DFT results

| crystal | symmetry | case | method | result | measured |
|---|---|---|---|---|---|
| hcp Sc | P63/mmc | - | PBEsol | density of states within about 0.2 eV of the Fermi level 1.937 states/eV per atom; mean Fermi velocity 2.386 10⁵ m/s; shear modulus (Hill average) 34.27 GPa; Young's modulus (Hill average) 85.77 GPa; elastic constant C11 107.0 GPa; elastic constant C12 39.04 GPa | shear modulus = 29.1 GPa (CRC handbook value), Young's modulus = 74.4 GPa (α, 300 K), C11 = 98.1 GPa (α, close-packed hexagonal, single crystal, 300 K), C12 = 39.7 GPa (295 K, measured values compiled by Hearmon) |
| yttrium ruthenium phosphide YRu₂P₂ | I4/mmm, No. 139 | - | LDA | density of states within about 0.2 eV of the Fermi level 0.365 states/eV per atom | - |
| titanium tantalum carbide TiTaC₂ | R-3m, No. 166 | - | PBE | density of states within about 0.2 eV of the Fermi level 0.300 states/eV per atom; mean Fermi velocity 6.736 10⁵ m/s | - |
| CrB-type NiB | - | +3% biaxial strain in the (001) plane, other dimensions held | PBEsol | density of states within about 0.2 eV of the Fermi level 0.316 states/eV per atom; mean Fermi velocity 4.260 10⁵ m/s; Drude plasma energy (mean over directions) 4.733 eV; resistivity times mean free path, ρλ (mean over directions) 11.20 10⁻¹⁶ Ω m²; energy relative to the unstrained cell 26.52 meV/atom; mean in-plane stress, positive in tension 16.78 GPa | - |
| ruthenium oxide RuO₂ | P4₂/mnm, No. 136 | - | LAK | density of states within about 0.2 eV of the Fermi level 0.450 states/eV per atom | - |
| niccolite (NiAs) | - | - | revPBE | density of states within about 0.2 eV of the Fermi level 0.642 states/eV per atom | - |
| C54 TiSi₂ | - | -1% biaxial strain in the (001) plane | PW91 | density of states within about 0.2 eV of the Fermi level 0.363 states/eV per atom | - |
| WMoN2 | P-6m2 | - | LDA | density of states within about 0.2 eV of the Fermi level 0.513 states/eV per atom; mean Fermi velocity 6.349 10⁵ m/s | - |